DFT results

- Mn2CoSi in F-43m: PBEsol atomic volume 11 Å3/atom
- Sr2SH2 in P-3m1, #164: vdW-DF-cx atomic volume 21 Å3/atom
- Cr4N in Pm-3m, #221: r2SCAN atomic volume 11 Å3/atom
- HfZr3Se12 in Cm, #8, -3% axial strain in the [010] direction: HSE06+D3 atomic volume 24 Å3/atom
- In4NAs3 in P3m1, #156: PBEsol atomic volume 25 Å3/atom
- Ti5Mo6Cu in Immm, #71: r2SCAN atomic volume 15 Å3/atom
- MoFe7 in P-6m2, #187: PBEsol atomic volume 11 Å3/atom
- Hf2S3 in C2/m: LDA atomic volume 19 Å3/atom
- ScAg2O4 in I41/a, #88, biaxially strained by -1% in the (001) plane: PBEsol atomic volume 11 Å3/atom
- Hf3Co in Cmcm: PBEsol atomic volume 18 Å3/atom
- chalcopyrite CuAlTe2, biaxially strained by -3% in the (001) plane: r2SCAN atomic volume 27 Å3/atom
- Ti8AgPdZn2 in I4/mmm: PET-MAD-S 1.6 (machine-learned potential) (remark: doubtful: it relaxed to a cell whose proportions differ from the given one's by over 8%) atomic volume 16 Å3/atom
- W3ZrS6Te2 in Imm2, #44, +1% axial strain in the [001] direction: rVV10 atomic volume 22 Å3/atom
- Ir2Sn2SeS in Pc, #7: r2SCAN atomic volume 20 Å3/atom
- HfSn2S2Se4 in P3m1: rev-vdW-DF2 atomic volume 25 Å3/atom
- HgCu3S3Te in P3m1, #156: MACE-MPA-0 (machine-learned potential) atomic volume 22 Å3/atom
- CrRh3 in Pm-3m, #221, tetrahedral spin order: r2SCAN (remark: doubtful) atomic volume 14 Å3/atom
- K2MnGeF6 in R-3, spins parallel: AM05 atomic volume 16 Å3/atom
- BaPdRhGe2 in F222, #22, at 1.5 GPa: r2SCAN atomic volume 21 Å3/atom
- α-Bi2O3, biaxially strained by +3% in the (001) plane: PBEsol atomic volume 17 Å3/atom [observed: unstrained Bi2O3 (P21/c): volume = 16.47 Å³/atom (diffraction)]
- wurtzite CdS: PBEsol atomic volume 25 Å3/atom [observed: volume = 25.12 Å³/atom (diffraction)]
- MgZnS2 in Pmc21, #26: r2SCAN atomic volume 21 Å3/atom
- NaLiZnS2 in P3m1, #156: rSCAN atomic volume 18 Å3/atom
- FePd6Ir in P4/mmm, #123: PBEsol atomic volume 14 Å3/atom
- ScY2AlGaN5 in Cm: PET-OMat-S (machine-learned potential) atomic volume 14 Å3/atom
- full-Heusler MnCo2Si: LDA atomic volume 10 Å3/atom [observed: volume = 11.09 Å³/atom (diffraction)]
- HfMgTi2As2 in I4mm: SevenNet-0 (machine-learned potential) atomic volume 17 Å3/atom
- Sb in P63/mmc, #194: AM05 atomic volume 26 Å3/atom [observed: volume = 25.11 Å³/atom (diffraction)]
- CoPd5 in R32, #155: EAM (force field) atomic volume 14 Å3/atom
- Mg2HgCdTe4 in P3m1: HSE06 atomic volume 35 Å3/atom
- B2 TiAu in Pm-3m, #221, at 7.5 GPa: r2SCAN+rVV10 atomic volume 16 Å3/atom [observed: TiAu (Pm-3m) at ambient pressure: volume = 17.23 Å³/atom (diffraction)]
- SrCa3Rh2Ag2N2 in Fmmm, #69: PBEsol atomic volume 19 Å3/atom